DFT results

| compound | space group | system | theory | remark | volume [Å³/atom] | measured |
|---|---|---|---|---|---|---|
| trigonal BaSi2 | - | - | PET-OMAD-S (machine-learned potential) | - | 24.6 | volume 25.20 Å³/atom (diffraction) |
| zirconium titanium carbide (ZrTi3C2) | Pm | - | hybrid DFT (HSE06) | - | 14.0 | - |
| Ag3SO4F | P-43m | at 8 GPa | PET-MAD-S 1.6 (machine-learned potential) | - | 12.7 | - |
| BaCa2SeO6 | R-3 | -2% biaxial strain in the (0001) plane | DFT-PBEsol | - | 13.7 | - |
| sodium lithium thallium iodide (Na2LiTlI4) | Cmmm | - | DFT (LDA) | - | 31.0 | - |
| Mg4RhAg intermetallic | P4/mmm | - | hybrid DFT (HSE06) | - | 18.1 | - |
| CsClF2 | R-3m | - | r2SCAN+D4 | - | 29.0 | - |
| Hg2Zn2S3Se | R3m | - | hybrid DFT (HSE06) | - | 23.7 | - |
| indium gallium aluminum phosphide (InGa2Al2P5) | I-4m2 | - | PET-OMat-S (machine-learned potential) | - | 21.9 | - |
| yttrium scandium tungsten oxide (YSc5WO12) | P1 | +2% biaxial strain in the (001) plane | PET-OMAD-S (machine-learned potential) | - | 11.8 | - |
| Cd2GeSe4 | I-4 | - | DFT-PBEsol | - | 26.0 | - |
| Mo3Ni intermetallic | Cmmm | - | EAM (force field) | doubtful: it relaxed to a cell whose proportions differ from the given one's by over 8% | 14.9 | - |
| LaTlOSe2 | Aem2 | - | SevenNet-0+D3(BJ) (machine-learned potential) | - | 23.4 | - |
| cubic antiperovskite Ca3AuN | - | - | PET-MAD-S 1.6 (machine-learned potential) | - | 22.2 | volume 22.42 Å³/atom (diffraction) |
| B2 RhAl | Pm-3m | -1% biaxial strain in the (111) plane | optPBE-vdW | - | 13.4 | - |
| aluminum indium nitride (AlInN2) | P-4m2 | - | PET-OMAD-S (machine-learned potential) | - | 12.8 | - |
| thortveitite-type Sc2Si2O7 | - | +1% uniaxial strain along [001] | DFT (r2SCAN) | - | 11.5 | unstrained Sc2Si2O7 (C2/m): volume 11.47 Å³/atom (diffraction) |
| cadmium zinc selenide (Cd3ZnSe4) | P-4m2 | - | MS1 | - | 27.5 | - |
| barium sulfide (BaS2) | Immm | +3.6% biaxial strain in the (010) plane | DFT (r2SCAN) | - | 32.0 | unstrained BaS2 (C2/c): volume 29.04 Å³/atom (diffraction) |
| MgLu3O | Pm-3m | - | LAK | - | 21.1 | - |
| Eu2Cu2In intermetallic | Immm | - | PET-OMat-S (machine-learned potential) | - | 23.8 | - |
| BaIn2TeSe3 | C2 | -2% biaxial strain in the (100) plane | PET-OMat-S+D3(BJ) (machine-learned potential) | - | 31.5 | - |
| Cd2Sn2As2BiSb | C2 | - | PET-MAD-S 1.6 (machine-learned potential) | - | 32.1 | - |
| indium aluminum antimonide (InAlSb2) | R3m | +0.8% uniaxial strain along [11-20] | hybrid DFT (HSE06) | - | 32.3 | - |